* manganese distannide (MnSn2) (I4/mcm, No. 140): PBE volume 20 Å³/atom [observed: volume 20.13 Å³/atom (diffraction)]
* ordered Ba0.5Sr0.5Pt5 (P6/mmm, No. 191), +2% biaxial strain in the (0001) plane: PBE volume 20 Å³/atom
* As4 Hf1 Ir3 Rh3 (Amm2, No. 38), +2% biaxial strain in the (100) plane: PBE volume 16 Å³/atom
* platinum monosilicide (PtSi) (P6_3/mmc, No. 194): revTPSS volume 16 Å³/atom [observed: PtSi (Pnma): volume 14.79 Å³/atom (diffraction)]